Simulation summary

Task: estimate the r²SCAN+rVV10 result for NaBa4AuC2O10 (space group I-42m) (at 12 GPa).
Answer: volume 13.2 Å³ per atom

Q: What does DFT (PBEsol) give for Au3 Zn1 (space group P-6m2)?
A: The volume is 16.3 Å³ per atom.
In the lab, Au3 Zn1 (Cmce) shows a volume of 16.26 Å³/atom (diffraction).

Task: estimate the DFT-LDA result for Ga2 Li1 Na1 Te4 (space group I-4) (remark: doubtful).
Answer: electron effective mass 0.51 electron masses

Q: What does DFT (PBEsol) give for B4P2AsSb (space group P-4m2) (remark: doubtful)?
A: The mean electronic relative permittivity is 10.38 and the long-wavelength refractive index (mean over directions) is 3.223.

Task: estimate the AM05 result for Mn3Fe5 (space group R32).
Answer: magnetic moment 2.39 μB per atom

Q: What does SevenNet-0 (machine-learned potential) give for Ga1 Mn1 Si1 (space group I4/mmm)?
A: The bulk modulus is 165 GPa.

Q: What does EAM (force field) give for Ag2 Pd5 Pt1 (space group P2/m)?
A: The volume is 15.2 Å³ per atom.

Task: estimate the r2SCAN meta-GGA result for Ti3Mo2Pd (space group P4/mmm).
Answer: density 7.800 g/cm³, mean distance to the nearest neighbour 2.708 Å, lattice constant a 3.169 Å, lattice constant c 9.369 Å and mean distance from the Ti site to its 14 nearest neighbours 2.912 Å

Q: What does r2SCAN meta-GGA give for Al4 In1 P4 Sb1 (space group R3m) (-1.5% axial strain in the [11-20] direction)?
A: The lowest optical phonon at the zone centre (negative if imaginary) is 42.33 cm⁻¹.

Task: estimate the DFT (PBEsol) result for As1 Bi1 Te4 Tl2 (space group P2/m).
Answer: mean distance from Tl to its 6 nearest neighbours 3.333 Å

Q: What does rVV10 give for bismuthinite (Bi2S3) (+0.75% (100) biaxial strain)?
A: The volume is 26.2 Å³ per atom.
When unstrained Bi2S3 (Pnma) is measured, the volume is 25.11 Å³/atom (diffraction).

Q: What does vdW-DF2 give for Ag2Cu2Al5In3 (space group Fmm2)?
A: The density of states within about 0.4 eV of the Fermi level is 0.375 states/eV per atom and the energy of mixing from AgCuIn4 and AgCuAl4 in the P4/mmm structure is 79.30 meV/atom.

Q: What does DD-RSH-CAM give for Al4 As1 B2 P5 (space group P3m1)?
A: The calculated smallest direct gap is 1.516 eV.

Q: What does DFT-LDA give for Ag2 H6 Li1 Rh1 (space group Fm-3m)?
A: The highest zone-centre vibration of the computed cell is 2120 cm⁻¹, the Poisson's ratio (Hill average) is 0.435, the longitudinal speed of sound in a polycrystal is 3.949 km/s, the transverse speed of sound in a polycrystal is 1.342 km/s and the elastic Debye temperature is 226.4 K.

Q: What does AFQMC give for rock-salt CaO (space group Fm-3m) (under 8 GPa)?
A: The volume is 13.1 Å³ per atom.
Experiment gives CaO (Fm-3m) at ambient pressure a volume of 13.92 Å³/atom (300 K, diffraction).

Task: estimate the MACE-MPA-0 (machine-learned potential) result for Rh1 Ta1 (space group Cmcm).
Answer: lowest optical phonon at the zone centre (negative if imaginary) 76.27 cm⁻¹